Na4Ag2Br3Cl3 (space group Amm2) by GGA-PBEsol -> isotropic aggregate VP 3.486 km s⁻¹, speed of sound (shear waves, polycrystal) 1.792 km s⁻¹, Debye temperature ΘD from the average sound velocity 210.1 K
Ag4CuAu3Sb4 (space group I-42m) by GGA-PBEsol -> isotropic aggregate VP 3.265 km s⁻¹, speed of sound (shear waves, polycrystal) 1.226 km s⁻¹, Debye temperature ΘD from the average sound velocity 152.5 K
Ag3SO4F (space group P-43m) by SevenNet-0 (machine-learned potential) -> isotropic aggregate VP 3.196 km s⁻¹, speed of sound (shear waves, polycrystal) 0.641 km s⁻¹, Debye temperature ΘD from the average sound velocity 89.14 K
YPdAg4 (space group F-43m) by MACE-MPA-0 (machine-learned potential) -> isotropic aggregate VP 3.605 km s⁻¹, speed of sound (shear waves, polycrystal) 1.389 km s⁻¹, Debye temperature ΘD from the average sound velocity 174.2 K
GaAl3Sb2As2 (space group Pmm2) by PET-MAD-S 1.6 (machine-learned potential) -> isotropic aggregate VP 4.862 km s⁻¹, speed of sound (shear waves, polycrystal) 2.776 km s⁻¹, Debye temperature ΘD from the average sound velocity 309.9 K
Al2Ga2Sb3P (space group Cmm2) by PET-OMat-S (machine-learned potential) -> isotropic aggregate VP 4.583 km s⁻¹, speed of sound (shear waves, polycrystal) 2.645 km s⁻¹, Debye temperature ΘD from the average sound velocity 289.2 K
MgZnCdGe3As6 (space group P1) by GGA-PBEsol -> isotropic aggregate VP 4.344 km s⁻¹, speed of sound (shear waves, polycrystal) 2.264 km s⁻¹, Debye temperature ΘD from the average sound velocity 261.6 K
NbMoSi4 (space group C2/m) by GGA-PBEsol -> isotropic aggregate VP 8.229 km s⁻¹, speed of sound (shear waves, polycrystal) 5.088 km s⁻¹, Debye temperature ΘD from the average sound velocity 695.5 K
Cu2AlGaSTe3 (space group P1) by GGA-PBEsol -> isotropic aggregate VP 4.292 km s⁻¹, speed of sound (shear waves, polycrystal) 2.267 km s⁻¹, Debye temperature ΘD from the average sound velocity 260.1 K
In2Ga3P4As (space group Imm2) by GGA-PBEsol -> isotropic aggregate VP 5.233 km s⁻¹, speed of sound (shear waves, polycrystal) 2.966 km s⁻¹, Debye temperature ΘD from the average sound velocity 347.4 K
AlN (space group P4_2/mnm) by r²SCAN -> isotropic aggregate VP 10.46 km s⁻¹, speed of sound (shear waves, polycrystal) 5.860 km s⁻¹, Debye temperature ΘD from the average sound velocity 878.4 K; vs observed: AlN (P63mc): longitudinal speed of sound 11 km/s, transverse speed of sound 6.396 km/s (single crystal, average of measured single-crystal elastic constants), Debye temperature 1150 K (298 K)
Y2Cu3Ga (space group Cm) by GGA-PBEsol -> isotropic aggregate VP 4.343 km s⁻¹, speed of sound (shear waves, polycrystal) 2.028 km s⁻¹, Debye temperature ΘD from the average sound velocity 260.9 K
Sc3Zr3Ru3CuPt2 (space group Imm2) by r²SCAN -> isotropic aggregate VP 4.947 km s⁻¹, speed of sound (shear waves, polycrystal) 2.335 km s⁻¹, Debye temperature ΘD from the average sound velocity 302.6 K
ordered Ga0.2Al0.8As (space group I-4m2) by GGA-PBEsol -> isotropic aggregate VP 5.592 km s⁻¹, speed of sound (shear waves, polycrystal) 3.165 km s⁻¹, Debye temperature ΘD from the average sound velocity 369.1 K
Zr8Co3Ni (space group P422) by GGA-PBEsol -> isotropic aggregate VP 4.657 km s⁻¹, speed of sound (shear waves, polycrystal) 1.893 km s⁻¹, Debye temperature ΘD from the average sound velocity 245.3 K
TaNb2W2Ru (space group Cmmm) by GGA-PBEsol -> isotropic aggregate VP 5.089 km s⁻¹, speed of sound (shear waves, polycrystal) 2.468 km s⁻¹, Debye temperature ΘD from the average sound velocity 326.9 K
Sr2FeH6 (space group Fm-3m) by PET-OMAD-S (machine-learned potential) -> isotropic aggregate VP 4.775 km s⁻¹, speed of sound (shear waves, polycrystal) 2.798 km s⁻¹, Debye temperature ΘD from the average sound velocity 415.7 K
Rh (space group R-3m) by GGA-PBEsol -> isotropic aggregate VP 6.170 km s⁻¹, speed of sound (shear waves, polycrystal) 3.318 km s⁻¹, Debye temperature ΘD from the average sound velocity 462.9 K; vs observed: Rh (Fm-3m): transverse speed of sound 3470 m/s; Rh (fcc, Fm-3m): longitudinal speed of sound 6194 m/s, Debye temperature 480 K
Ir7In (space group Fm-3m) by PET-OMat-S (machine-learned potential) -> isotropic aggregate VP 4.985 km s⁻¹, speed of sound (shear waves, polycrystal) 2.797 km s⁻¹, Debye temperature ΘD from the average sound velocity 375.0 K
In2AlGaS2TeSe (space group Pm) by GGA-PBEsol -> isotropic aggregate VP 3.241 km s⁻¹, speed of sound (shear waves, polycrystal) 1.963 km s⁻¹, Debye temperature ΘD from the average sound velocity 222.5 K
Ba2NiSi3 (space group Pmm2) by GGA-PBEsol -> isotropic aggregate VP 4.761 km s⁻¹, speed of sound (shear waves, polycrystal) 2.712 km s⁻¹, Debye temperature ΘD from the average sound velocity 312.1 K
SrMg2In (space group F-43m) by PET-OMAD-S (machine-learned potential) -> isotropic aggregate VP 3.662 km s⁻¹, speed of sound (shear waves, polycrystal) 1.997 km s⁻¹, Debye temperature ΘD from the average sound velocity 223.1 K
Cu2InAlSe2S2 (space group P1) by GGA-PBEsol -> isotropic aggregate VP 4.798 km s⁻¹, speed of sound (shear waves, polycrystal) 2.397 km s⁻¹, Debye temperature ΘD from the average sound velocity 290.6 K
LuCu4Ga (space group Cmmm) by GGA-PBEsol -> isotropic aggregate VP 4.617 km s⁻¹, speed of sound (shear waves, polycrystal) 2.441 km s⁻¹, Debye temperature ΘD from the average sound velocity 334.3 K